First-principles data

HISS predicts that La3CuO2S3 in Pnma, #62 (structure relaxed at the r²SCAN level) has a calculated direct band gap of 2.17 eV.

HSEsol gives hübnerite (manganese tungstate) a calculated direct band gap of 3.41 eV.

optB88-vdW gives CdCl2-type manganese(II) chloride a calculated direct band gap of 2.05 eV.

r2SCANh gives CsB3O5 in P212121 a calculated direct band gap of 7.03 eV. Measurements on it find an optical gap of 7.42 eV (absorption edge).

PBE0 gives orthorhombic Ag8GeS6 a calculated direct band gap of 2.19 eV. Experiment gives Ag8GeS6 (Pna21) a band gap of 1.39 eV (single crystal, photocurrent quantum yield spectra).

G0W0@HSE06 gives orthorhombic perovskite neodymium scandate (structure relaxed at the r²SCAN level) (remark: 4f levels left out) a calculated direct band gap of 7.38 eV. In the lab, NdScO3 (Pnma) shows a band gap of 5.52 eV (film, ellipsometry).

SCAN predicts that pyrochlore lanthanum zirconate has a calculated direct band gap of 4.54 eV.

MS2 gives Na2Be4(B2O5)(BO3)2 in P1, #1 a calculated direct band gap of 5.37 eV.

PBE0 predicts that BaLa2In2S7 in Pbam, #55 (structure relaxed at the r²SCAN level) has a calculated direct band gap of 2.91 eV.

DFT-HSE06 gives Rb4Ge(P2Se6)2 in Pca21, #29 (after r2SCAN+rVV10 structural relaxation) a calculated direct band gap of 2.26 eV.

G0W0@r2SCAN, plus r2SCAN's shift by spin-orbit coupling predicts that platinum diselenide (PtSe2) in P-3m1, #164 (structure relaxed at the r²SCAN level) has a calculated direct band gap of 1.26 eV.

HISS predicts that SnP2S6 in R3, #146 (after r2SCAN+rVV10 structural relaxation) has a calculated direct band gap of 2.79 eV.